{"formula": "Cs2ZnGeS4", "sg": "C2", "xc": "DFT-HSE06", "calculated minimum vertical gap between the valence and conduction bands [eV]": 4.05, "calculated energy gap including spin-orbit interaction [eV]": 3.99}
{"formula": "Cu16AuB15S32", "sg": "P-4", "xc": "r2SCANh", "calculated band-gap energy [eV]": 0.00}
{"formula": "SrIr3Te6", "sg": "P-31m", "xc": "DFT-r2SCAN", "formation energy per atom [eV per atom]": -0.56}
{"formula": "WAs2O7", "sg": "P1", "xc": "r2SCAN+U", "B_0 [GPa]": 85}
{"formula": "Ru4Ge3Si", "sg": "R3", "xc": "DFT-HSE06", "magnetic moment [μB per atom]": 0.00}
{"formula": "Nb2Mo4GaSb", "sg": "Pmmm", "xc": "a learned potential, on slabs that it relaxed and DFT didn't", "mean surface energy γ of the equilibrium morphology (slabs relaxed by ML force field, not by DFT) [J/m²]": 2.75, "area fraction of the dominant facet family in the Wulff shape (MLIP-relaxed slabs, no DFT relaxation) [%]": 17, "flatness of the Wulff polyhedron based on surface slabs relaxed only with a machine-learned force field": 1.05, "Wulff shape elongation (MLIP-relaxed slabs, no DFT relaxation)": 1.01, "sphericity of the equilibrium crystal shape from slabs relaxed with a machine-learning potential rather than DFT": 0.98}
{"formula": "spinel FeSc2S4", "xc": "DFT-r2SCAN", "mass density [g/cc]": 3.14, "energy above the convex hull of competing phases [meV per atom]": 29, "cohesive energy of the solid [eV per atom]": 5.20}
{"formula": "NiPd2Si3", "sg": "Pnma", "xc": "DFT-r2SCAN", "cell volume per atom [Å³/atom]": 13.8}
{"formula": "RbMn7Ge2", "sg": "Cmcm", "xc": "DFT-r2SCAN", "cell volume per atom [Å³/atom]": 20.5}
{"formula": "MgHg2ZnTe4", "sg": "I-42m", "case": "face: (0 0 1)", "xc": "r2SCAN+rVV10", "area fraction of {001} facets in the Wulff shape [%]": 21}
{"formula": "BeAl4As4Te", "sg": "Imm2", "case": "(100) facet", "xc": "DFT-r2SCAN", "remark": "on (100), with the saddle 0.68 eV below the gas", "r2SCAN E_act for surface dissociation of NH3 (gas-phase initial state) [eV]": 0.00}
{"formula": "CoWN2", "sg": "P63/mmc", "xc": "DFT-r2SCAN", "magnetic moment [μB per atom]": 0.00}
{"formula": "Mg4Fe7V(SO4)8F8", "sg": "P-1", "xc": "r2SCAN+U", "remark": "the magnetic order is undecided", "maximum local moment m_max [μ_B]": 3.49, "net magnetization [T]": 0.02, "magnetic energy difference ΔE = E_other − E_FM (lowest-energy other order) [meV per magnetic atom]": -7}
{"formula": "Ti3Bi", "sg": "I4/mmm", "case": "(100) facet", "xc": "DFT-PBEsol", "vacuum work function [eV]": 3.87}
{"formula": "KCa2Mo2O8(OH)·H2O", "sg": "Cm", "xc": "DFT-r2SCAN", "B_0 [GPa]": 43}
{"formula": "K2HgO2", "sg": "I4/mmm", "xc": "r2SCAN+D4", "shear modulus of elasticity [GPa]": 16, "E [GPa]": 42}
{"formula": "Ca2SnO4", "sg": "Pbam", "xc": "DFT-r2SCAN", "mass density [g/cc]": 4.79, "energy above the convex hull of competing phases [meV per atom]": -28, "cohesive energy of the solid [eV per atom]": 5.40}
{"formula": "Fe", "sg": "P2/m", "xc": "DFT-r2SCAN", "cell volume per atom [Å³/atom]": 12.0, "experiment": "Fe (Im-3m): volume 11.77 Å³/atom (300 K, diffraction)"}
{"formula": "Ge(SeO3)2", "sg": "Pa-3", "xc": "r2SCAN+rVV10", "shear modulus of elasticity [GPa]": 46, "E [GPa]": 112}
{"formula": "L12 NbRu3", "case": "(211) facet", "xc": "DFT-r2SCAN", "surface energy γ [J/m²]": 2.81}
{"formula": "TiNb3S6", "sg": "P6_322", "xc": "r2SCAN+rVV10", "remark": "the magnetic order is undecided", "magnetic moment [μB per atom]": 0.10}
{"formula": "HfGaAl2", "sg": "I4/mmm", "xc": "DFT-r2SCAN", "cell volume per atom [Å³/atom]": 17.0}
{"formula": "orthorhombic LaFeO3", "case": "(100) facet", "xc": "r2SCAN+U+rVV10", "surface energy γ [J/m²]": 1.45}
{"formula": "3R-NbS2", "xc": "vdW-DF3-opt2", "formation energy per atom [eV per atom]": -1.14, "experiment": "NbS2 (phase not stated): formation enthalpy -356 kJ/mol (298.15 K)"}